Computed values

Within optB88-vdW, S2As2O9 (P21/c) (at 0.5 GPa) is found to have a direction-averaged hole mass m$_{h}$ (harmonic mean) of 2.708 m0.

BaKBiTe$_{3}$ (P2$_{1}$/m, monoclinic) was studied in DFT-PBEsol, where its average electron effective mass equals 0.27 m0.

Within rMS-RPBEl, HoCoC (P4$_{2}$/mmc, tetragonal) is found to have a magnetic moment per atom of 1.5 μB per atom.

HfTaMn$_{2}$ (P4/mmm, tetragonal) was studied in PBEsol+DMFT, where its largest long-lived d-shell local moment in the paramagnetic state equals 0.265 μB, its largest instantaneous d-shell magnetic moment equals 1.826 μB and its quasiparticle mass enhancement 1/Z equals 1.339.

Pt$_{5}$Cu (P-62m, hexagonal) was studied in MACE-MPA-0 (machine-learned potential), where its C44 equals 28.93 GPa, its ν$_{H}$ equals 0.395, its polycrystalline longitudinal elastic wave velocity v$_{l}$ equals 3.792 km/s, its speed of sound (shear waves, polycrystal) equals 1.582 km/s and its θ$_{D}$^el equals 215.1 K.

Within DD-RSH-CAM, CsSrBiBr$_{6}$ (P-31c, trigonal) (keeping the CsCaBiBr$_{6}$ lattice) is found to have a calculated band-gap energy of 6.0 eV.

Within BLYP, Ir$_{3}$Te$_{4}$ (R-3m, rhombohedral) (under biaxial strain of +1.6% in the (11-20) plane, other dimensions fixed) is found to have a density of states N(E) averaged over approximately E$_{F}$ ± 0.2 eV of 0.963 states/eV per atom.

CaInSn4 (Immm) was studied in WC, where its density of states N(E) averaged over approximately E$_{F}$ ± 0.2 eV equals 0.472 states/eV per atom.

Within DFT (r2SCAN), BaCaAg$_{2}$As$_{2}$ (P-3m1, trigonal) (uniaxially strained by -0.75% along [11-20]) is found to have a calculated band-gap energy of 0.2 eV.

La$_{3}$Fe$_{2}$N$_{6}$ (I4/mmm, tetragonal) was studied in SOGGA, where its calculated band-gap energy equals 0.0 eV.

InAl$_{3}$P$_{3}$Sb (Pmm2, orthorhombic) was studied in DFT (r2SCAN), where its enthalpy of formation equals -0.5 eV per atom.

MgIrSn2 (Cmcm) was studied in DFT-PBEsol, where its density of states N(E) averaged over approximately E$_{F}$ ± 0.2 eV equals 0.282 states/eV per atom.

Within DFT-PBEsol, Na$_{2}$NiH$_{4}$ (I4/mmm, tetragonal) (remark: doubtful) is found to have a G$_{H}$ of 29.04 GPa, a VRH Young's modulus of 69.81 GPa, a C11 of 111.5 GPa, a C12 of 19.07 GPa, a ν$_{H}$ of 0.202 and a polycrystalline longitudinal elastic wave velocity v$_{l}$ of 5.386 km/s.

Within DFT (r2SCAN), Ni$_{4}$Te$_{3}$SO$_{4}$ (I4mm, tetragonal) (ISPIN = 1) (remark: doubtful: it includes the strain energy of another functional's geometry) is found to have a total energy relative to the FM-initialised calculation of 171.2 meV per Ni atom.

Within r2SCAN+rVV10, SrMnIn$_{3}$ (Pm-3m, cubic) is found to have a magnetic moment per atom of 0.0 μB per atom.

Within MACE-MPA-0 (machine-learned potential), ZrFeRhIn (F-43m, cubic) is found to have a G$_{H}$ of 55.03 GPa, a VRH Young's modulus of 145.5 GPa, a C11 of 172.0 GPa, a C12 of 118.7 GPa, a C44 of 89.01 GPa and a ν$_{H}$ of 0.322.

PbGeBr$_{4}$ (P2/m, monoclinic) was studied in r2SCAN+rVV10+SOC, where its relative energy E$_{rel}$ (reference: C2 structure) equals 8.77 meV atom⁻¹.

CrCo$_{8}$ (I4/mmm, tetragonal) was studied in SevenNet-0 (machine-learned potential), where its C44 equals 85.26 GPa, its ν$_{H}$ equals 0.299, its polycrystalline longitudinal elastic wave velocity v$_{l}$ equals 4.690 km/s, its speed of sound (shear waves, polycrystal) equals 2.513 km/s and its θ$_{D}$^el equals 379.5 K.

PbSi$_{8}$C (R3m, rhombohedral) was studied in hybrid DFT (HSE06) (remark: doubtful), where its density of states N(E) averaged over approximately E$_{F}$ ± 0.2 eV equals 0.092 states/eV per atom.

Mg$_{2}$Ni$_{3}$Si Laves phase was studied in PET-OMat-S (machine-learned potential), where its enthalpy of formation equals -0.5 eV per atom.

MgHg$_{2}$S$_{3}$ (Cm, monoclinic) (Cm ordering) was studied in LAK, where its average electron effective mass equals 0.14 m0.

InAl2GaSb3As (Pm) (+1% biaxial strain in the (001) plane) was studied in hybrid DFT (HSE06), where its calculated direct gap E$_{g}$,dir equals 0.187 eV, its ΔE vs. the undeformed cell equals 2.511 meV atom⁻¹ and its mean in-plane normal stress in the tension-positive convention equals 1.226 GPa.

Within hybrid DFT (HSE06), Co$_{2}$AgPd (P2$_{1}$/m, monoclinic) (remark: doubtful: it includes the strain energy of another functional's geometry) is found to have an enthalpy of formation of -0.1 eV per atom.

β-PbO (Pbcm) was studied in r2SCAN+rVV10, where its average volume per atom equals 19 Å3/atom. When it is measured, the volume is 19.22 Å³/atom (diffraction).

Within DFT-PBEsol, Fe$_{2}$InO (I4$_{1}$/amd, tetragonal) (remark: not the ground state) is found to have an average volume per atom of 15 Å3/atom.

Within DFT (r2SCAN), ScTaCoSi$_{2}$ (C2/m, monoclinic) (under an applied pressure of 4 GPa) is found to have a first-shell Co bond distance (max.) of 2.286 Å and a volume change of -2.130 %.

Within DFT-PBEsol, ScV2B6 (P6/mmm) (P6/mmm order with 42% unlike pairs) is found to have an average volume per atom of 8 Å3/atom.

chalcopyrite MgGeP$_{2}$ (under an applied pressure of 3 GPa) was studied in MS2, where its average volume per atom equals 21 Å3/atom.

Si$_{2}$GeC$_{3}$ (Cm, monoclinic) was studied in hybrid DFT (HSE06), where its calculated band-gap energy equals 2.5 eV.

SnTe$_{3}$ (Cmcm, orthorhombic) was studied in hybrid DFT (HSE06), where its density of states N(E) averaged over approximately E$_{F}$ ± 0.2 eV equals 0.497 states/eV per atom.

Fe2Co3Pt2Ni (Amm2) was studied in DFT (r2SCAN), where its density of states N(E) averaged over approximately E$_{F}$ ± 0.2 eV equals 0.662 states/eV per atom, its DOS spin polarization near E$_{F}$ equals -63.27 % and its maximum site-projected spin moment equals 2.929 μB.

Within DFT (LDA), Pt$_{3}$TiTeSe$_{7}$ (Cm, monoclinic) (+1.6% (001) biaxial strain) is found to have a density of states N(E) averaged over approximately E$_{F}$ ± 0.4 eV of 0.256 states/eV per atom.